First-principles data

| compound | symmetry | theory | result | observed |
|---|---|---|---|---|
| potassium borohydride | P4_2/nmc | BEEF-vdW | lattice constant a 4.808 Å; lattice constant c 6.716 Å | a = 4.684, c = 6.571 Å (diffraction) |
| orthorhombic dicalcium germanide | - | r2SCAN+D4 | lattice constant a 7.624 Å; lattice constant b 4.822 Å; lattice constant c 8.995 Å | a = 7.734, b = 4.834, c = 9.069 Å (diffraction, on the paper's own axes) |
| Laves phase Bi2Cs | Fd-3m | r2SCAN+D4 | lattice constant a 9.741 Å | a = 9.76 Å (C15 Cu2Mg type) |
| calcium gallate | Pna2_1 | r2SCANh | lattice constant a 10.307 Å; lattice constant b 7.717 Å; lattice constant c 9.118 Å | a = 10.189, b = 7.725, c = 9.032 Å (diffraction, on the paper's own axes) |
| α-zirconium monosilicide | - | B3LYP | lattice constant a 7.075 Å; lattice constant b 3.822 Å; lattice constant c 5.338 Å | a = 6.968, b = 3.778, c = 5.291 Å (diffraction, on the paper's own axes) |
| SrNa2GeS4 | R3c | BEEF-vdW | lattice constant a 23.893 Å; lattice constant c 7.030 Å | a = 23.543, c = 6.946 Å (296 K, diffraction) |
| A15 PbNb3 | - | r2SCAN+D3 | lattice constant a 5.322 Å | a = 5.27 Å (Cr3Si type) |
| auricupride (AuCu3) | - | optB88-vdW | lattice constant a 3.783 Å | a = 3.754 Å (ordered, chemically ordered, synchrotron powder XRD) |
| In2Ag2GeSe6 | Cc | DFT (r2SCAN) | lattice constant a 12.887 Å; lattice constant b 7.596 Å; lattice constant c 12.815 Å; cell angle β 109.43 degrees | a = 12.692, b = 7.492, c = 12.644 Å (on the paper's own axes) |
| CaAl2Si2O7(OH)2·H2O | Cmcm | BEEF-vdW | lattice constant a 5.915 Å; lattice constant b 8.935 Å; lattice constant c 13.282 Å | a = 5.854, b = 8.797, c = 13.139 Å (diffraction, on the paper's own axes) |
| tetragonal cerium dicarbide | - | r2SCAN+D3 | lattice constant a 3.789 Å; lattice constant c 6.367 Å | a = 3.878, c = 6.488 Å (diffraction) |
| D-type erbium(III) sulfide | - | rVV10 | lattice constant a 10.142 Å; lattice constant b 4.001 Å; lattice constant c 17.643 Å; cell angle β 98.62 degrees | - |
| cotunnite-type lead bromide | Pnma | rVV10 | lattice constant a 8.083 Å; lattice constant b 4.792 Å; lattice constant c 9.723 Å | a = 8.059, b = 4.732, c = 9.54 Å (diffraction, on the paper's own axes) |
| double perovskite NbInSr2O6 | P2_1/c | revPBE | lattice constant a 5.811 Å; lattice constant b 5.869 Å; lattice constant c 10.093 Å; cell angle β 125.26 degrees | a = 5.733, b = 5.748 Å (X-ray powder diffraction, on the paper's own axes) |
| CeTl2P2S7 | P2_1/c | DFT (r2SCAN) | lattice constant a 9.534 Å; lattice constant b 6.766 Å; lattice constant c 20.709 Å; cell angle β 108.80 degrees | - |
| enargite-type copper thiophosphate | - | DFT (r2SCAN) | lattice constant a 7.234 Å; lattice constant b 6.295 Å; lattice constant c 6.042 Å | a = 7.282, b = 6.339, c = 6.075 Å (diffraction, on the paper's own axes) |